Simulation summary

Calculations on MnPt₇ intermetallic in I4/mmm, tetragonal with PET-OMat-S (machine-learned potential) yield a formation energy of -0.20 eV/atom.

Calculations on double perovskite Ba₂MgMoO₆ with AM05 (remark: doubtful: it includes the strain energy of another functional's geometry) yield a formation energy of -2.61 eV/atom.

With DFT-PBEsol, we obtain for Y₄Ag₃Hg intermetallic in P4/mmm, tetragonal a formation energy of -0.41 eV/atom.

With WC, we obtain for Ca₂MgNi₄Al₃ intermetallic in P-4m2, tetragonal (remark: doubtful: it includes the strain energy of another functional's geometry) a formation energy of -0.34 eV/atom.

With hybrid DFT (HSE06), we obtain for ScCrC2 in P4/nmm a formation energy of -0.04 eV/atom.

With DFT-PBEsol, we obtain for Li₃MgRh₄Zn₄ intermetallic in Cm, monoclinic a formation energy of -0.26 eV/atom.

With hybrid DFT (HSE06), we obtain for zirconium cobalt arsenide (Zr₂CoAs₂) in P6₃/mmc, hexagonal (remark: doubtful: it includes the strain energy of another functional's geometry) a formation energy of -1.11 eV/atom.

Calculations on yttrium tantalum niobium oxide (Y₂TaNbO₈) in P2, monoclinic with SevenNet-l3i5 (machine-learned potential) yield a formation energy of -3.17 eV/atom.

Calculations on Be8HfTi3 in Fmmm with DFT (r2SCAN) yield a formation energy of -0.16 eV/atom.

Calculations on SnZrSe₂Te₂ in Cm, monoclinic with rev-vdW-DF2 yield a formation energy of -0.64 eV/atom.

Calculations on indium yttrium aluminum nitride (InY₂Al₄N₇) in R3m, rhombohedral with rSCAN (remark: doubtful: it includes the strain energy of another functional's geometry) yield a formation energy of -1.26 eV/atom.

Calculations on PdNi2InSb in P3m1 with LAK (remark: doubtful: it includes the strain energy of another functional's geometry) yield a formation energy of -0.15 eV/atom.

Calculations on W₂SnS₅Te in Cm, monoclinic with PET-MAD-S 1.6+D3(BJ) (machine-learned potential) (remark: doubtful: it relaxed to a cell whose proportions differ from the given one's by over 8%) yield a formation energy of -0.55 eV/atom.

With SevenNet-l3i5 (machine-learned potential), we obtain for ScHfNi₄Al₂ intermetallic in P-6m2, hexagonal a formation energy of -0.64 eV/atom.

With SevenNet-0 (machine-learned potential), we obtain for barium niobium titanium oxide (Ba₃Nb₂TiO₉) in P-3m1, trigonal a formation energy of -2.92 eV/atom.

With DFT (r2SCAN), we obtain for CsCl-type LaSb a formation energy of -1.21 eV/atom. As measured, LaSb (Fm-3m) has a formation enthalpy of -261.1 kJ/mol (300 K, direct-reaction isoperibol calorimetry).

With DFT (r2SCAN), we obtain for Zr3ScPt4Pd8 in I4/mmm a formation energy of -0.99 eV/atom.

With r²SCAN+rVV10, we obtain for molybdenum tin telluride (MoSnTe₄) in Cmc2₁, orthorhombic a formation energy of -0.07 eV/atom.

Calculations on cadmium zinc selenide (CdZn₃Se₄) in P-4m2, tetragonal with DFT (r2SCAN) yield a formation energy of -0.82 eV/atom.

With hybrid DFT (HSE06), we obtain for In₄NP₂As in P3m1, trigonal (remark: doubtful: it includes the strain energy of another functional's geometry) a formation energy of -0.09 eV/atom.

With hybrid DFT (HSE06), we obtain for lanthanum iron oxide (LaFe₃O₄) in Pm-3n, cubic a formation energy of -1.83 eV/atom.

With SevenNet-l3i5 (machine-learned potential), we obtain for YTiCl6 in Fm-3m a formation energy of -1.90 eV/atom.

With rMS-RPBEl, we obtain for Ag2InSn in P21/m (remark: doubtful: it includes the strain energy of another functional's geometry) a formation energy of 0.01 eV/atom.

With DFT (r2SCAN), we obtain for beryllium zinc telluride (BeZnTe₂) in Pm, monoclinic (Pm-type order, 58% pairs of dissimilar atoms) a formation energy of -0.50 eV/atom.